Calculated properties

crystal & space group & case & theory & remark & ω$_{max}$(Γ) [cm⁻¹] & expt. \\
\hline
rocksalt SnTe & - & biaxially strained by -2% in the (110) plane & PET-MAD-S 1.6 (machine-learned potential) & without LO-TO splitting & 44 & unstrained SnTe (rock salt, Fm-3m): zone-centre TO phonon = 3.2 meV (4 K) \\
Ba$_{2}$TiTaO$_{6}$ & P4/mmm, tetragonal & - & MACE-MPA-0 (machine-learned potential) & without LO-TO splitting & 485 & - \\
CdZnO$_{2}$ & P$\bar{4}$m2, tetragonal & - & optB88-vdW & without LO-TO splitting & 484 & - \\
rocksalt TiN & Fm$\bar{3}$m, cubic & +1% [110] uniaxial strain & PET-OMAD-S (machine-learned potential) & without LO-TO splitting & 539 & - \\
TiAl & Pm$\bar{3}$m, cubic & using the ScAl cell parameters & r2SCAN & without LO-TO splitting & 241 & - \\
NiAl$_{2}$ & P$\bar{3}$m1, trigonal & - & r2SCAN & without LO-TO splitting & 371 & - \\
FeAl & Pm$\bar{3}$m, cubic & biaxially strained by -0.8% in the (001) plane & EAM (force field) & without LO-TO splitting & 271 & - \\
B$_{2}$NAs & R3m, rhombohedral & using the B$_{2}$NP cell parameters & PBEsol & without LO-TO splitting & 1094 & - \\
θ-TaN & P-6m2 & - & MACE-MPA-0 (machine-learned potential) & without LO-TO splitting & 447 & - \\
Sn$_{3}$Sb$_{2}$Te$_{6}$ & C2/m, monoclinic & - & PET-OMAD-S (machine-learned potential) & without LO-TO splitting & 123 & - \\
CaPt$_{3}$O$_{6}$ & Cmmm, orthorhombic & - & MACE-MPA-0 (machine-learned potential) & without LO-TO splitting & 578 & - \\
TiSiO4 & P-6m2 & +1% uniaxial strain along [1-100] & PET-OMAD-S (machine-learned potential) & without LO-TO splitting & 1183 & - \\
TlGaPAs & Pmm2 & - & LDA & without LO-TO splitting & 330 & - \\
H$_{2}$CdO$_{2}$ & P$\bar{3}$m1, trigonal & biaxially strained by -1.6% in the (0001) plane & PET-OMAD-S+D3(BJ) (machine-learned potential) & without LO-TO splitting & 3637 & unstrained H2CdO2 (P-3m1): highest zone-centre phonon = 3607 cm⁻¹ (powder, infrared absorption) \\
PbTiO$_{2}$S & P4/mmm, tetragonal & - & MACE-MPA-0+D3(BJ) (machine-learned potential) & without LO-TO splitting & 359 & - \\
R8 Si & R$\bar{3}$, rhombohedral & +0.5% [0001] uniaxial strain & Stillinger-Weber (force field) & without LO-TO splitting & 540 & unstrained Si (Fd-3m): highest zone-centre phonon = 520 cm⁻¹ (Raman scattering) \\
SnSi3 & P3m1 & - & GFN1-xTB (tight binding) & without LO-TO splitting & 448 & - \\
Li$_{2}$O & Pn$\bar{3}$m, cubic & - & RPBE & without LO-TO splitting & 716 & Li2O (antifluorite, Fm-3m): highest zone-centre phonon = 520 cm⁻¹ (powder, Raman spectroscopy) \\
alpha-MoB$_{2}$ & - & +2.25% shear deformation between [0001] and [11$\bar{2}$0] & MACE-MPA-0 (machine-learned potential) & without LO-TO splitting & 771 & - \\
magnesite (MgCO$_{3}$) & - & biaxially strained by +3% in the (0001) plane & PET-MAD-S 1.6 (machine-learned potential) & without LO-TO splitting & 1415 & unstrained MgCO3 (R-3c): highest zone-centre phonon = 1446 cm⁻¹ (single crystal, Raman) \\
WRu$_{2}$N$_{3}$ & P$\bar{6}$m2, hexagonal & - & PET-OMat-S (machine-learned potential) & without LO-TO splitting & 651 & - \\
Al$_{2}$PAs & R3m, rhombohedral & - & WC & without LO-TO splitting & 421 & - \\
TiSiS4 & P-4m2 & - & SevenNet-l3i5+D3(BJ) (machine-learned potential) & without LO-TO splitting & 565 & - \\
CuCr$_{4}$VS$_{8}$ & F$\bar{4}$3m, cubic & - & SevenNet-l3i5 (machine-learned potential) & not the ground state; without LO-TO splitting & 368 & - \\